First-principles data

compound, symmetry, case, theory, remark, result, experiment
WZ GaAs, -, "(10-10) surface plane, 6.9 Å thick layer", CHGNet 0.3.0 (machine-learned potential), -, surface energy γ 0.22 J m-2, "GaAs (zinc-blende, F-43m): surface energy = 0.86 J/m² ((110) face)"
WNbS2Se2, P-6m2, "neutral Se vacancy, 24-atom cell, from the pure elements", PBE+D3(BJ), -, formation energy 2.39 eV, -
orthorhombic GeSi3, No. 26, "(010) surface plane, 13.4 Å film with H-terminated surfaces", LDA, -, ionization energy 4.49 eV, -
antifluorite Li2Se, -, "chlorine-on-selenium substitution (ClSe), 1-in-16 replacement", PW91, doubtful, net μ_spin per cell 0.003 Bohr magnetons; maximum spin magnetic moment on a single atom 0.000 Bohr magnetons, -
SnGeO4, Cmmm, -, PET-OMAD-S (machine-learned potential), -, volume 10.8 Å³/atom, -
SnSi3CGe3, Pmm2, "neutral Sn-on-Si antisite (next to 2 C), 32-atom cell, from the pure elements", LDA, doubtful: it includes the strain energy of another functional's geometry, formation energy -0.15 eV, -
monoclinic TaWMo2, No. 10, -, PET-OMat-S (machine-learned potential), -, Voigt–Reuss–Hill shear modulus 98.13 GPa; VRH-averaged elastic modulus E 260.2 GPa; ν (Hill average) 0.326, -
cubic Mg3Lu, No. 221, -, LDA, -, DOS near EF (about ±0.2 eV) 0.779 states/eV per atom; ⟨vF⟩ 5.247 10⁵ m/s, -
hexagonal WO3, No. 191, -, PBEsol, -, heat of formation -2.16 eV per atom, WO3 (P21/c): formation enthalpy = -842.9 kJ/mol
tetragonal Fe2CoNi, No. 123, -, EAM (force field), -, Voigt–Reuss–Hill shear modulus 46.41 GPa; VRH-averaged elastic modulus E 125.4 GPa; stiffness matrix element C11 252.0 GPa; stiffness matrix element C12 39.62 GPa; stiffness matrix element C13 128.3 GPa; stiffness matrix element C33 167.2 GPa, -
GaAl, Aem2, "(100) surface, 13.7 Å film", r²SCAN+D3(BJ), doubtful, DOS near EF (about ±0.2 eV) 0.190 states/eV per atom, -
wurtzite InSb, P63mc, "(11-20) surface, 9.4 Å film", r2SCAN, -, electron affinity (EA) 3.69 eV, InSb (F-43m): electron affinity = 4.59 eV (300 K)
Na2ZnSiO4, Pc, -, MACE-MPA-0 (machine-learned potential), -, heat of formation -2.28 eV per atom, -
Ge5Si, I-4m2, "As substituting for Si, 1 in 5", revPBE, doubtful: it includes the strain energy of another functional's geometry, substitution energy E_sub 0.26 eV, -
tetragonal Ti2AuCu, No. 99, -, PBEsol, -, cell parameter a 3.192 angstrom; lattice parameter c 5.933 angstrom, -
tetragonal Au2ClBr, No. 109, biaxially strained by -2.4% in the (001) plane, PBE, -, cell parameter a 7.144 angstrom; lattice parameter c 9.218 angstrom, -
columbite-type SnO2, -, "(001) surface plane, 7.9 Å thick layer", LDA, -, surface energy γ 1.84 J m-2, -
GeTeSe, -, sheet, PBE, -, DOS near EF (about ±0.4 eV) 0.480 states/eV per atom, -
cubic Sn3SiC4, No. 215, -, PET-OMat-S (machine-learned potential), -, Voigt–Reuss–Hill shear modulus 100.4 GPa; VRH-averaged elastic modulus E 243.8 GPa; stiffness matrix element C11 235.5 GPa; stiffness matrix element C12 95.72 GPa; stiffness matrix element C44 127.9 GPa; max. Γ phonon freq. (computed cell) 660.7 cm⁻¹, -
SrFe2As2, I4/mmm, -, PBE, doubtful, cell parameter a 3.972 angstrom; lattice parameter c 11.67 angstrom; density ρ 6.298 g cm⁻³; ⟨dNN⟩ 2.517 angstrom; minimum atomic pair distance r_min 2.324 angstrom, "a = 3.92, c = 12.4 Å (tetragonal, 300 K), density = 6.098 g/cm³ (ThCr2Si2 type, single crystal, 250 K, single-crystal x-ray diffraction)"
tetragonal PbSnO2, No. 99, "atomically thin sheet, 2 ML", HSE06@PBE, -, calculated Eg (direct) 2.094 eV, -
rock-salt GeC, -, "nitrogen-on-carbon substitution (NC), 1-in-16 replacement", PBEsol, -, substitution energy E_sub -2.09 eV, -
monoclinic Sn3V2O8, No. 5, "atomically thin sheet, 3 ML", LDA+U, -, electron affinity (EA) 3.61 eV, -
NaBiTe2, R3m, "(11-20) surface, 5.2 Å film", LDA, doubtful: it includes the strain energy of another functional's geometry, surface energy γ 0.25 J m-2, -
monoclinic Ti3F6Br5Cl, No. 5, -, PW91, doubtful: it includes the strain energy of another functional's geometry, mixing energy relative to TiF2Cl2 and TiF2Br2 in the Cmmm structure -0.021 meV per atom, -
β-Sn3N4, No. 176, "(0001) surface plane, 6.9 Å thick layer", HSE06, -, ionization energy 5.81 eV, Sn3N4 (Fd-3m): ionisation energy = 5.9 eV (film)
monoclinic CdMnCl4, No. 10, "atomically thin sheet, 2 ML", rev-vdW-DF2, -, ionization energy 6.57 eV, -
rhombohedral BaCP2, No. 166, "(10-10) surface plane, 7.5 Å thick layer", PBEsol, -, ionization energy 4.46 eV, -
NaCl-type SrO, -, "(110) surface plane, 3.6 Å thick layer", PBEsol, -, ionization energy 3.25 eV, -
B1 CsF, -, "neutral cesium vacancy (VCs), 32-atom supercell", PBE, -, net μ_spin per cell 1 Bohr magnetons; maximum spin magnetic moment on a single atom 0.081 Bohr magnetons, -
NbSeSBr2, C2/m, -, r²SCAN+D3(BJ), -, volume 24.7 Å³/atom, -
tetragonal GaSb, No. 119, "tellurium-on-antimony substitution (TeSb), biaxial ε∥ = +3% on (001), doping level 1/16", PBEsol, doubtful, substitution energy E_sub 0.18 eV, -